We ran r2SCAN on half-Heusler PdYSb and found that its D<sub>calc</sub> is 7.41 g/cc, its energy above the convex hull of competing phases is -141 meV atom⁻¹ and its cohesive energy per atom is 4.83 eV per atom.

We ran r2SCAN on Cu3MnFeS4 (I-42m) and found that its formation energy from the elements is -0.50 eV per atom.

Experimentally, Ti3Ir (Pm-3n) has a volume of 15.64 Å³/atom (diffraction). We ran PBE on Ti3Ir (Cccm) (no spin) and found that its V/N is 15.8 Å^3/atom.

When CaO<sub>6</sub> (#12) is calculated with r2SCAN, the V/N is 13.3 Å^3/atom.